We ran DFT-PBEsol on a bismuth atom occupying an antimony lattice site (site 4 of 5) in triclinic In7PAsSb5 in P1 (1 out of 10) and found that its substitutional energy is 0.3 eV.
We ran r2SCAN+rVV10+SOC on a hexagonal ordered Ba0.5Ca0.5S(11-20) slab in P63/mmc (6.2 Å thin film) and found that its conduction band minimum below the vacuum level is 1.7 eV.
When a tetragonal Co2Pd2Ni(110) slab in I4mm (7.4 Å thin film) is calculated with DFT-PBEsol, the net magnetization is 1.0 μ_B/atom.
When a rhombohedral Ga2AlBAs4(11-20) slab in R3m (5.8 Å thin film) is calculated with DFT (r2SCAN), the valence band maximum below the vacuum level is 4.9 eV.
When Ti8Al2CN3O2 in Cm is calculated with DFT-PBEsol, the theoretical bandgap is 0.0 eV.
We ran DFT (r2SCAN) on a monoclinic Sc3Se2S2(110) slab in C2/m (7.0 Å thin film) and found that its work function is 4.0 eV.
When an orthorhombic Cs2AgCl(001) slab in Cmcm (4.9 Å thin film) is calculated with hybrid DFT (HSE06), the theoretical direct band gap is 1.268 eV.
When a hafnium atom occupying a scandium lattice site in cubic ScZrRuIr in F-43m (1 out of 8) is calculated with DFT-PBEsol, the N(E) within ~0.4 eV of EF is 0.419 states/eV per atom.
We ran DFT-PBEsol on a silver atom occupying a titanium lattice site in hexagonal Ti3Se4 in P63/m (1 out of 12) (remark: doubtful: the average over energy may be far from the value at the Fermi level itself, and can even change the other way) and found that its N(E) within ~0.4 eV of EF is 0.620 states/eV per atom.
When neutral copper on the sulfur site in hexagonal KCuS in P63/mmc (24 atoms per supercell, pure elements as reference) is calculated with SevenNet-l3i5+D3(BJ) (machine-learned potential), the defect formation enthalpy ΔHf is 3.8 eV.
When an orthorhombic WMo2Si6(001) slab in Fmmm (20.3 Å thin film) is calculated with hybrid DFT (HSE06), the theoretical bandgap is 0.0 eV.
We ran r2SCAN+D3(BJ) on a hexagonal ThIrAl(10-10) slab in P-62m (12.3 Å thin film) and found that its surface formation energy is 1.9 J m-2.
When the neutral copper interstitial in inverse perovskite Ba3SiO (40 atoms/cell) is calculated with BEEF-vdW, the theoretical largest energy gap near the Fermi level is 0.310 eV and the theoretical gap between the highest occupied and lowest unoccupied levels is 0.000 eV. Measurements on undoped Ba3SiO (orthorhombic inverse perovskite, Pnma) find a band gap of 0.62 eV (ceramic, 300 K, diffuse reflectance).
When a neutral Au-on-Sn antisite (site 2 of 5) in PdAu3Cu3Sn5 in Cm (36-atom cell, from the pure elements) is calculated with DFT-PBEsol (remark: doubtful), the defect formation enthalpy ΔHf is 0.9 eV.
When a cubic Cr2Pt6B(111) slab in Fm-3m (9.2 Å thin film) is calculated with DFT (r2SCAN), the theoretical bandgap is 0.0 eV.
We ran DFT (r2SCAN) on a silicon atom occupying an aluminum lattice site (site 1 of 4) in monoclinic Ga2Al2NP3 in Pm (1 out of 8) and found that its lattice constant a is 7.408 Å, its b-axis lattice constant is 3.678 Å, its c is 10.32 Å, its average distance from the dopant site to its 4 nearest neighbors is 2.228 Å and its ΔV/V (per-atom volumes) is -0.682 %.